Computed values

* In2GaP2Bi (P3m1), -1.5% biaxial strain in the (0001) plane: DFT (r2SCAN) volume per atom 27.0 A^3/atom
* GaAs: DFT (r2SCAN) volume per atom 22.8 A^3/atom [lab value: volume 22.59 Å³/atom (diffraction)]
* MnNi2Si (P42/mmc): PET-OMat-S (machine-learned potential) (remark: not the ground state) volume per atom 11.6 A^3/atom
* Ba2InTaO6 (Fm-3m): LAK volume per atom 14.7 A^3/atom
* rhombohedral CdSnO3: DFT (r2SCAN) volume per atom 13.1 A^3/atom
* BaZrSb6 (C2/m): PET-MAD-S 1.6 (machine-learned potential) volume per atom 31.9 A^3/atom
* wurtzite InP, +2% uniaxial strain along [0001]: r²SCAN+D4 volume per atom 25.8 A^3/atom [lab value: unstrained InP (F-43m): volume 25.03 Å³/atom (diffraction)]
* zinc-blende MgS: revPBE volume per atom 23.6 A^3/atom [lab value: MgS (Fm-3m): volume 17.61 Å³/atom (diffraction)]
* GeTiO4 (P312): DFT (r2SCAN) volume per atom 21.1 A^3/atom
* SiCO4 (P2), +4.5% biaxial strain in the (001) plane: DFT (PBEsol) volume per atom 10.2 A^3/atom
* TaNbP2 (Pc), +1.5% biaxial strain in the (001) plane: DFT (LDA) volume per atom 15.6 A^3/atom
* smithsonite (ZnCO3): DFT (PBEsol) volume per atom 9.3 A^3/atom [lab value: volume 9.39 Å³/atom (diffraction)]